Formula; Symmetry; Case; measured; Theory; Result
Cu3AsSe3; R-3; -; Cu3AsSe3 (phase not stated): formation enthalpy = -151.5 kJ/mol (298 K, EMF); r²SCANh; heat of formation -0.10 eV per atom
Al2Be3P4; I-42m; -; -; DFT (r2SCAN); "theoretical density 2.31 g cm⁻³; energy above the lowest-energy combination of other phases 62 meV/atom; cohesion energy 4.02 eV per atom"
Ba2ThN2; P-3m1; -; -; vdW-DF-cx; magnetic moment 0.00 μB per atom
KAlC; P63/mmc; -; -; DFT (r2SCAN); calculated smallest direct gap 0.26 eV
Au5Na; P6/mmm; -; -; DFT (r2SCAN); magnetic moment 0.00 μB per atom
GaIrRe2; P-3m1; ISPIN = 1; -; DFT (r2SCAN); heat of formation -0.07 eV per atom
UO2Cl; P2_1/m; -; -; r²SCAN+rVV10; "largest site-resolved magnetic moment 0.87 Bohr magnetons; magnetic polarization J 0.00 T; energy change from FM to the most stable non-FM ordering -6.7 meV per magnetic atom"
NiCoO5As; C2/c; -; -; r²SCAN+U; V/N 11.2 Å3/atom
NaGe2N3; Cm; -; -; DFT (r2SCAN); calculated smallest direct gap 2.36 eV
Bi3Eu; Pm-3m; -; -; DFT (r2SCAN); "largest site-resolved magnetic moment 6.90 Bohr magnetons; magnetic polarization J 0.00 T; spin polarization ratio at the Fermi energy (absolute value) 0.0 %; energy change from FM to the most stable non-FM ordering -15 meV per magnetic atom"
ReMn2RaO6; P1; -; -; DFT (r2SCAN); V/N 15.4 Å3/atom
Nb3TaHf4O18; P1; ISPIN = 1; -; r²SCAN+rVV10; V/N 10.2 Å3/atom
GaNaH3; C2/m; -; -; hybrid DFT (HSE06); V/N 13.7 Å3/atom
Fe4MnTiSi2; R-3m; -; -; DFT (PBE); heat of formation -0.51 eV per atom
FeSb3; R-3c; -; -; DFT (PBE); "largest site-resolved magnetic moment 1.06 Bohr magnetons; magnetic polarization J 0.13 T; spin polarization ratio at the Fermi energy (absolute value) 20 %; energy change from FM to the most stable non-FM ordering 9 meV per magnetic atom"
Li3CoO4; Cmmm; element: Co; -; PBEsol+U+V (U and V by linear response); PBEsol+U+V band gap 0.66 eV
CaBaGe; Pnma; -; -; r²SCAN+rVV10; B0 34 GPa
Al3Li3Te2O12; R3; -; -; DFT (r2SCAN); B0 162 GPa
BeCaLi2N2; P-42_1m; -; -; DFT (r2SCAN); "theoretical density 2.08 g cm⁻³; cohesion energy 3.95 eV per atom"
NdAlO3; R-3c; -; -; DFT (PBE); B0 185 GPa
KYS2; R-3m; -; KYS2 (R-3m): band gap = 4.01 eV (doped, band edge in photoluminescence excitation); r²SCANh; calculated energy band gap 3.35 eV
Ga2ZnCu2S5; C2; -; -; DFT (r2SCAN); "theoretical density 4.35 g cm⁻³; energy above the lowest-energy combination of other phases 4 meV/atom; cohesion energy 3.73 eV per atom"
PuCoAl; P-62m; -; -; DFT (r2SCAN); "theoretical density 10.45 g cm⁻³; energy above the lowest-energy combination of other phases 87 meV/atom; cohesion energy 4.15 eV per atom; N(EF) 1.05 per eV per atom"
InSeI; R3m; -; -; r²SCAN+rVV10, harmonic; "lowest zone-center optical phonon frequency from r2SCAN (imaginary modes shown as negative) 20 cm^-1; highest q = 0 phonon frequency from the analytic part of the r2SCAN dynamical matrix 224 cm^-1; softest cell-doubling zone-boundary phonon in r2SCAN (imaginary frequencies given as negative) 15 cm^-1; largest imaginary phonon frequency (r2SCAN, given as negative, 0 if none) 0 cm^-1; highest lattice vibrational frequency from the r2SCAN meta-GGA 236 cm^-1; r²SCAN mean phonon frequency 112 cm^-1"